Calculated properties

Calculations on the erbium osmium germanide Er4Os7Ge6 [Im-3m] with DFT (r2SCAN) yield a bulk elastic modulus of 188 GPa.
With the study of a defect (r2SCAN+rVV10, against HSE06's band edges), we obtain for H_i in SbAsSe3 [Pnma] a defect formation energy for a midgap Fermi level, minimized over the allowed atomic chemical potentials of 1.20 eV.
Calculations on the (010) surface of Li4TaN3 [Ibca] with RPBE yield an E_ads(H) from RPBE of 0.19 eV.
Experiment gives GaAsO4 (P3121) a volume of 13.61 Å³/atom (173 K, diffraction). Calculations on gallium arsenate (GaAsO4) [P2_1/c] with r2SCAN+rVV10 yield a volume of 11.8 Å^3/atom.
Calculations on GaAl(NH3)Se3 [P2_1] with hybrid DFT (HSE06) yield a theoretical minimum direct energy gap of 1.91 eV.
Experiment gives ZrO2 (phase not stated) a density of 5.9 g/cm³ and a cohesive energy of 7.6 eV per atom. Calculations on zirconia (ZrO2) [R-3] with DFT (r2SCAN) yield a density of 5.37 g cm⁻³, a signed distance to the hull of all other phases (positive above) of 126 meV/atom and an atomisation energy per atom of 7.41 eV atom⁻¹.
Calculations on the yttrium aluminum oxide Y3AlO6 [Cmc2_1] with derived from the study of a defect (r2SCAN, against HSE06's band edges), and from the study of self-trapping (r2SCAN, with the carrier's self-interaction removed) yield a hole-to-proton replacement energy of -1.01 eV.
With DFT (LDA), we obtain for the zirconium titanium vanadium nitride Zr2TiVN4 [R-3m] (compare: mixture) a theoretical E_g (LDA) of 0.00 eV.
With DFT (r2SCAN), we obtain for G-phase Ta6Co16Si7 a density of 10.74 g cm⁻³, a signed distance to the hull of all other phases (positive above) of -30 meV/atom, an atomisation energy per atom of 5.86 eV atom⁻¹ and an electronic density of states at the Fermi level N(E_F) of 0.70 per eV per atom.
With DFT (r2SCAN), we obtain for NiPt2Sb3 [P63/mmc] a net spin moment of 0.00 μB per atom.
Calculations on aeschynite-type YCrWO6 with DFT (r2SCAN) yield a net spin moment of 0.00 μB per atom.
With DFT (r2SCAN), we obtain for intermetallic Ni6PtGa [Fm-3m] a net spin moment of 0.43 μB per atom.